1. α-quartz SiO2, P = 20 GPa: HSE06@PBE theoretical band gap 8.52 eV; vs experiment: SiO2 (quartz, P3121) at ambient pressure: band gap = 9.0 eV (approximate)
2. Ag3Sb [Pm-3m], P = 15 GPa: PW91 volume 17.6 Å³ per atom; vs experiment: Ag3Sb (Pmm2) at ambient pressure: volume = 18.93 Å³/atom (diffraction)
3. Cu4SnBi10 [R3m], on the lattice of Cu4SnSb10: LAK theoretical band gap 0.00 eV
4. ordered Mo0.75W0.25Se2 [Imm2]: LAK theoretical smallest direct gap 1.441 eV
5. LuVIn [Fmm2], +1.5% (010) biaxial strain: DFT-PBEsol magnetic moment 0.00 μB per atom
6. Fe2PtPdNi2 [P2/m]: LAK magnetic moment 1.39 μB per atom
7. PbSrTiSnO6 [P4/mmm]: MACE-MPA-0 (machine-learned potential) formation energy -2.39 eV per atom
8. infinite-layer CaFeO2 [P4/mmm], using the CaCuO2 cell parameters: DFT-PBE magnetic moment 0.78 μB per atom
9. Zn2Sb [P4/nmm]: PET-OMat-S (machine-learned potential) volume 19.8 Å³ per atom
10. cubic Ca3AsN: SevenNet-l3i5 (machine-learned potential) shear modulus (Hill average) 39.64 GPa, Young's modulus (Hill average) 95.13 GPa, elastic constant C11 111.8 GPa, elastic constant C12 23.36 GPa, elastic constant C44 36.85 GPa
11. LaGaBi2O6 [R3]: MACE-MPA-0+D3(BJ) (machine-learned potential) volume 14.9 Å³ per atom
12. HfTaN2 [Pmmn]: DFT-PBE (remark: doubtful) density of states at the Fermi level 0.286 states/eV per atom